First-principles data

## BaBiBS4 (space group C2/m)
DD-RSH-CAM+SOC results
calculated smallest direct gap: 3.104 eV
measured: band gap 2.34 eV (experimental value quoted from Geng et al.)

## monoclinic Si6TiWZr (space group P2, no. 3)
DFT-PBEsol results
bulk modulus: 172 GPa

## cubic GeMn (space group P2_13, no. 198), under 5 GPa
DFT-PBEsol results
density of states within about 0.2 eV of the Fermi level: 0.818 states/eV per atom
spin polarisation near the Fermi level: -26.04 %
largest spin moment on one atom: 1.081 μB
measured: GeMn (P213): ordered moment 1.81 μB (for Mn, in a model of a helix of constant moment, at 1.8 K, by neutron diffraction, on a powder)

## cubic As3Ca4Na4P (space group P-43m, no. 215)
DFT-PBEsol results
mean electron effective mass: 0.23 electron masses

## orthorhombic BaBr5SbSr3 (space group Imm2, no. 44), under biaxial strain of -1.6% in the (010) plane
DFT-r2SCAN results
remark: without LO-TO splitting
highest zone-center phonon frequency: 159 cm⁻¹

## MgGa2Se4 (space group P-42m)
DFT (LDA) results
volume: 24.2 Å³ per atom

## Mo2Co (space group I4/mcm)
PET-OMat-S (machine-learned potential) results
shear modulus (Hill average): 92.59 GPa
Young's modulus (Hill average): 246.5 GPa
elastic constant C11: 351.7 GPa
elastic constant C12: 201.4 GPa
elastic constant C13: 177.6 GPa
elastic constant C33: 369.4 GPa

## monoclinic AsIn2Sb (space group C2/m, no. 12)
PET-MAD-S 1.6 (machine-learned potential) results
volume: 25.5 Å³ per atom

## orthorhombic Au4HfMg2ScSr2 (space group C222, no. 21), in the Sr2Mg2HfScPt4 lattice
HISS+SOC results
calculated band gap: 0.00 eV

## triclinic Ge3N4O2Si (space group P1, no. 1)
SevenNet-0 (machine-learned potential) results
bulk modulus: 84 GPa

## InGa5P6 (space group P3m1)
DFT-r2SCAN results
hole mass (harmonic mean over directions): 0.339 m_e

## tetragonal Hg4MgS5 (space group I-4m2, no. 119)
DFT-r2SCAN results
mean electron effective mass: 0.06 electron masses

## tetragonal CuGa2Pd4Sc (space group P4/mmm, no. 123)
DFT-PBEsol results
lowest optical phonon at the zone centre (negative if imaginary): 52.83 cm⁻¹

## cubic CaF6K2Mg (space group Fm-3m, no. 225)
PET-MAD-S 1.6 (machine-learned potential) results
formation energy: -3.66 eV per atom

## trigonal Br2ClNa3 (space group P-3m1, no. 164)
PBEsol+SOC results
bulk modulus: 23 GPa

## monoclinic AlCu (space group P2_1/m, no. 11)
PET-OMAD-S (machine-learned potential) results
volume: 13.3 Å³ per atom
measured: AlCu (C2/m): volume 14.03 Å³/atom (diffraction)